DFT results

Compound & Space group & Case & lab value & Method & Result \\
\hline
Sn3Sb4 & P-43m & at 2 GPa & - & r²SCAN & lattice constant a 6.144 Å; density 6.036 g/cm³; mean distance to the nearest neighbour 2.833 Å \\
Zr₂WAu & P4/mmm, tetragonal & - & - & MACE-MPA-0 (machine-learned potential) & shear modulus (Hill average) 51.96 GPa; Young's modulus (Hill average) 137.0 GPa; elastic constant C11 226.0 GPa; elastic constant C12 109.2 GPa; elastic constant C13 90.71 GPa; elastic constant C33 140.3 GPa \\
Ir₅Ni & Amm2, orthorhombic & at 4 GPa & - & GGA-PBEsol & volume 13.5 Å³ per atom \\
ZnAl₂O₄ spinel & - & +3% shear strain between [001] and [110] & - & r²SCAN & hole mass (harmonic mean over directions) 0.942 m_e; energy relative to the unstrained cell 3.996 meV/atom; shear stress 4.507 GPa \\
LaPtSbO₆ & P3̄1c, trigonal & - & - & SevenNet-0 (machine-learned potential) & transverse speed of sound in a polycrystal 2.425 km/s; elastic Debye temperature 333.8 K \\
Y₂ScZn₆Al₆ & Fmmm, orthorhombic & -1.2% uniaxial strain along [001] & - & r²SCAN & lattice constant a 5.690 Å; lattice constant b 11.04 Å; lattice constant c 16.86 Å; density 4.872 g/cm³; mean distance to the nearest neighbour 2.569 Å; shortest distance from Y to its first shell of neighbours 3.048 Å \\
chalcopyrite CuInTe₂ & - & - & volume = 29.33 Å³/atom (diffraction) & DFT-LDA & volume 29.3 Å³ per atom \\
SrNi₂P₂ & I4/mmm, tetragonal & +2.4% biaxial strain in the (110) plane, other dimensions held & - & r²SCAN & density of states within about 0.2 eV of the Fermi level 0.606 states/eV per atom; energy relative to the unstrained cell 9.733 meV/atom; mean in-plane stress, positive in tension 3.727 GPa \\
Y₅SeP₄ & R3̄m, rhombohedral & - & - & HSE & theoretical band gap 0.00 eV \\
Ag₂In₄BiSbS₄ & C222, orthorhombic & - & - & r²SCAN & energy of formation -0.36 eV per atom \\
Ca₃SbBrCl₂ & P4/mmm, tetragonal & - & - & PET-MAD-S 1.6+D3(BJ) (machine-learned potential) & bulk modulus 34 GPa \\
LaScAl₂O₆ & P3̄m1, trigonal & +1.5% uniaxial strain along [11-20] & - & GGA-PBEsol & theoretical band gap 3.51 eV \\